Calculated properties

Formula	Space group	Case	Theory	Remark	Result	measured
AlP (aluminum phosphide)	P4₂/mnm, #136	under uniaxial strain of -3% in the [001] direction	DFT-PBEsol	-	mean atomic volume 21.2 A^3/atom	-
LuVO₄ (lutetium vanadium oxide)	P2/c, #13	-	DFT (LDA)	-	mean atomic volume 10.5 A^3/atom	LuVO4 (I41/amd): volume 12.80 Å³/atom (298 K, diffraction)
LiBaP (lithium barium phosphide)	P4/nmm, #129	-	DFT (r2SCAN)	-	orientationally averaged effective hole mass (harmonic average) 0.289 mₑ	-
ordered Co₂Ga₀.₅Al₀.₅Sn	Pmmm, #47	-	DFT (r2SCAN)	-	E_form -0.03 eV/atom	-
intermetallic V₅Fe	Cmmm, #65	-	DFT-PBEsol	-	minimum optical phonon frequency ω_min at the Γ point (imaginary modes negative) 220.1 1/cm	-
Al₆WO₁₂ (aluminum tungsten oxide)	R3̄, #148	at 4 gigapascals	MACE-MPA-0 (machine-learned potential)	-	mean atomic volume 9.2 A^3/atom	-
GeMgP₂	I4̄2d, #122	-	DFT-PBEsol	-	calculated energy gap 1.29 eV	GeMgP2 (sphalerite, F-43m): band gap 2.0 eV
Cs₂KAc₃Te₆ (cesium potassium actinium telluride)	C2/m, #12	-	r2SCAN+D3(BJ)-ATM	doubtful: it includes the strain energy of another functional's geometry	E_form -1.78 eV/atom	-
CsMgH2F	P4/mmm	-	SOGGA	-	calculated energy gap 2.01 eV	-
BaN₂Si	Cmce, #64	-	DFT (r2SCAN)	-	E_form -1.37 eV/atom	-
ordered Ga₀.₄Al₀.₆As₀.₆Sb₀.₄	Imm2, #44	(001) biaxial strain, ε = -1.5%	hybrid DFT (HSE06)	-	mean atomic volume 24.9 A^3/atom	-
FK₃O₄	I4/mmm, #139	-	DFT (r2SCAN)	-	mean atomic volume 17.2 A^3/atom	-
SrNiRuGe₂ (strontium nickel ruthenium germanide)	I4̄m2, #119	(001) biaxial strain, ε = +1.5%	hybrid DFT (HSE06)	-	mean atomic volume 18.6 A^3/atom	-
Au₂Ba₄OS₇Sr	Cm, #8	-	MACE-MPA-0 (machine-learned potential)	-	VRH shear modulus G 15.57 GPa; isotropic Young's modulus in the Voigt–Reuss–Hill (VRH) scheme 40.98 GPa; highest phonon frequency at q = 0 for the cell used in the calculation 492.1 1/cm; mixing enthalpy with respect to I4/mmm Ba₄SrAu₂O₈ and I4/mmm Ba₄SrAu₂S₈ 21.41 meV atom⁻¹; polycrystalline Poisson's ratio ν (Hill average) 0.316; polycrystalline longitudinal sound velocity 3.337 km s⁻¹	-
rock-salt MgSe	Fm3̄m, #225	-	r2SCAN+D4	-	mean atomic volume 20.1 A^3/atom	-
Zr3C2N	P-3m1	-	DFT (r2SCAN)	-	minimum optical phonon frequency ω_min at the Γ point (imaginary modes negative) 136.3 1/cm	-
Ge₃O₂Se₄	P1, #1	(010) biaxial strain, ε = +2.4%	AM05	-	calculated lowest direct band-gap energy E_dir 1.353 eV	-
B19 AuTi	-	(100) biaxial strain, ε = -2%	DFT (LDA)	-	calculated energy gap 0.00 eV	-
Si3C	P3m1	at 20 GPa	SCAN	doubtful: the cell's symmetry or starting geometry may have kept it from a lower structure	mean atomic volume 11.8 A^3/atom	-
Ge₂InO₇Y	C2, #5	-	M05	-	calculated energy gap 5.84 eV	-
Ge4S2SeTe	Cm	-	DFT (LDA)	doubtful: the gap is so narrow that the bands may be inverted	electron band mass 0.13 mₑ	-
Ba2ZnH6	P-3m1	+1.2% biaxial strain in the (0001) plane	PET-MAD-S 1.6+D3(BJ) (machine-learned potential)	-	strain energy per atom 1.403 meV atom⁻¹; ⟨σ_∥⟩ (tension positive) 1.364 GPa	-
Li₄BaAs₂ (lithium barium arsenide)	R3̄m, #166	-	vdW-DF-cx	-	calculated lowest direct band-gap energy E_dir 1.127 eV	-
CaGa₂O₇Sb₂	R32, #155	-	DFT (r2SCAN)	-	minimum optical phonon frequency ω_min at the Γ point (imaginary modes negative) 39.84 1/cm; ⟨ε_∞⟩ 3.587; zero-frequency electronic refractive index (directional average) 1.894; birefringence (n_e − n_o) -0.159	-